First-principles data

With LDA, we obtain for tetragonal Cs2RbTaO8 (space group No. 121) (+3% biaxial strain in the (001) plane) a total energy per atom referenced to zero strain of 8.134 meV/atom and a half-trace of the in-plane stress tensor (compression negative) of 2.419 GPa.
With LDA, we obtain for tetragonal YSi2VO8 (space group No. 119) a V/N of 10.3 Å3/atom.
Calculations on cubic elemental manganese (Mn) (space group No. 225) (at 6 GPa) with PBEsol yield a near-Fermi-level density of states (DOS, window half-width ≈ 0.2 eV) of 1.410 states/eV per atom and a ⟨vF⟩ of 4.226 10⁵ m/s.
With rSCAN, we obtain for tetragonal Ba2TaRuO6 (space group No. 123) a magnetization M of 0.11 μ_B/atom.
With PET-OMat-S (machine-learned potential), we obtain for trigonal GeSi2 (space group No. 156) a C44 of 50.60 GPa.
With LDA (VWN), we obtain for TbAu2In (space group Fm-3m) a magnetization M of 1.47 μ_B/atom.
With r²SCAN, we obtain for trigonal LaScAl2O6 (space group No. 164) (+1% biaxial strain in the (10-10) plane) a mh* (harmonic average over directions) of 1.738 m₀, a total energy per atom referenced to zero strain of 1.733 meV/atom and a half-trace of the in-plane stress tensor (compression negative) of 2.318 GPa.
Calculations on orthorhombic scandium orthotantalate (ScTaO4) (space group No. 36) (+2.4% uniaxial strain along [100]) with MACE-MPA-0+D3(BJ) (machine-learned potential) yield a V/N of 12.8 Å3/atom.
Calculations on orthorhombic lead zirconate titanate 50/50 (Pb2ZrTiO6) (space group No. 25) with MACE-MPA-0 (machine-learned potential) (remark: doubtful: it relaxed to a cell whose proportions differ from the given one's by over 8%) yield a bulk modulus B of 63 GPa. When PbZr0.5Ti0.5O3 (alloy) is measured, the bulk modulus is 76 GPa (ceramic, sample possibly porous).
Calculations on hexagonal Nb4ZnPbC2 (space group No. 187) with MACE-MPA-0 (machine-learned potential) yield a formation energy of -0.34 eV/atom.
With PBEsol, we obtain for rhombohedral InGaAl2O6 (space group No. 146) (-3.6% biaxial strain in the (0001) plane) a strain perpendicular to the (0001) plane of 2.618 %.
With PET-OMat-S (machine-learned potential), we obtain for L12 CoNi3 (space group No. 221) a total-energy difference E − E_Cmmm of 3.20 meV/atom.
With PBEsol, we obtain for AgAuO (space group Cmme) (+2.4% uniaxial strain along [100], other dimensions held) a CBM effective mass of 0.45 m₀.
With r²SCAN, we obtain for trigonal Ta2CN (space group No. 156) a V/N of 13.5 Å3/atom.
With r²SCAN, we obtain for trigonal SnSi5C6 (space group No. 156) a static k value of 10.5.
Calculations on 6H-carborundum (started as P63mc) with PBE+D3(BJ) (remark: doubtful: it includes the strain energy of another functional's geometry) yield a formation energy of -0.32 eV/atom. As measured, it has a formation enthalpy of -65.2 kJ/mol, or -0.338 eV/atom (6H, 298 K).
Calculations on tetragonal NiTi (space group No. 123) with MEAM (force field) yield an E − E(CsCl-type) of 0.18 meV/atom.
Calculations on monoclinic As4SSe3I4 (space group No. 6) with PBE+D3(BJ) yield a V/N of 27.6 Å3/atom.
Calculations on thorianite (thorium(IV) oxide) (+1% biaxial strain in the (001) plane) with PBEsol+D3(BJ)-ATM (remark: doubtful) yield a mh* (harmonic average over directions) of 1.191 m₀.
With PBEsol, we obtain for marcasite-type copper diselenide (-0.8% biaxial strain in the (001) plane) a lattice constant a of 4.934 angstrom, a unit-cell parameter b of 6.063 angstrom, a cell length c of 3.759 angstrom, a density ρ of 6.541 g cm⁻³, a nearest-neighbor distance averaged over all atoms of 2.408 angstrom and a shortest Se–X distance (X in the first shell) of 2.360 angstrom. Experiment gives CuSe2 (Pnnm) a = 5.023, b = 6.196, c = 3.747 Å (diffraction, on the paper's own axes).
Calculations on hexagonal MoSSe (space group No. 187) (-1% uniaxial strain along [11-20]) with PBE+D3(BJ) yield a cell length c of 12.40 angstrom, a density ρ of 6.263 g cm⁻³, a nearest-neighbor distance averaged over all atoms of 2.458 angstrom, a shortest S–X distance (X in the first shell) of 2.408 angstrom, a largest S–ligand distance in the first coordination shell of 2.416 angstrom and an average strain perpendicular to the loading direction of 0.180 %.
With SevenNet-0 (machine-learned potential), we obtain for tetragonal Fe5CoPtCu (space group No. 123) (remark: without LO-TO splitting) an ω_max(Γ) of 289 cm^-1.
With r²SCAN, we obtain for PtIn2 (space group Fm-3m) a density ρ of 10.74 g cm⁻³, a nearest-neighbor distance averaged over all atoms of 2.773 angstrom, a lattice constant a of 6.404 angstrom and an average nearest-neighbor distance at the 4-coordinate In site of 2.773 angstrom. When it is measured, the density is 10.94 g/cm³ (damiaoite) and a = 6.35 Å (C1 (fluorite or antifluorite type)).
With PBE, we obtain for rhombohedral manganese metatitanate (MnTiO3) (space group No. 161) (-1.5% biaxial strain in the (0001) plane) (remark: doubtful) a CBM effective mass of 2.59 m₀.
Calculations on orthorhombic In2Ga2PBi3 (space group No. 25) with PET-MAD-S 1.6 (machine-learned potential) yield a bulk modulus B of 42 GPa.
With MACE-MPA-0 (machine-learned potential), we obtain for beta-copper(II) diphosphate a formation energy of -1.75 eV/atom.
With PET-OMat-S (machine-learned potential), we obtain for monoclinic Zr3NiSi4 (space group No. 6) a min. optical phonon freq. at Γ (imag. as negative) of 103.2 cm^-1.
Calculations on trigonal Pb6SSe2Te3 (space group No. 156) with PBEsol yield a density ρ of 6.457 g cm⁻³, a nearest-neighbor distance averaged over all atoms of 2.908 angstrom, a lattice constant a of 4.266 angstrom, a cell length c of 29.64 angstrom and an average nearest-neighbor distance at the 4-coordinate Pb site of 3.031 angstrom.
With PBE, we obtain for tetragonal SrCo2As2 (space group No. 139) (+4.5% shear strain between [001] and [110]) a near-Fermi-level density of states (DOS, window half-width ≈ 0.2 eV) of 0.684 states/eV per atom, a spin polarization P close to the Fermi level of 28.52 % and a maximum spin magnetic moment on a single atom of 0.446 Bohr magnetons.
Calculations on monoclinic PbPTe3 (space group No. 14) with r²SCANh yield a calculated band gap of 1.14 eV.
With PET-OMat-S (machine-learned potential), we obtain for CuAu-ordered InAlAs2 a Voigt–Reuss–Hill shear modulus of 31.28 GPa, a Young's modulus (Voigt–Reuss–Hill average) of 79.34 GPa, a C11 of 106.2 GPa, a C12 of 22.77 GPa, a C13 of 43.09 GPa and a C33 of 83.21 GPa.
With WC, we obtain for Hf2CN (space group P4/mmm) a near-Fermi-level density of states (DOS, window half-width ≈ 0.2 eV) of 0.224 states/eV per atom and a ⟨vF⟩ of 8.861 10⁵ m/s.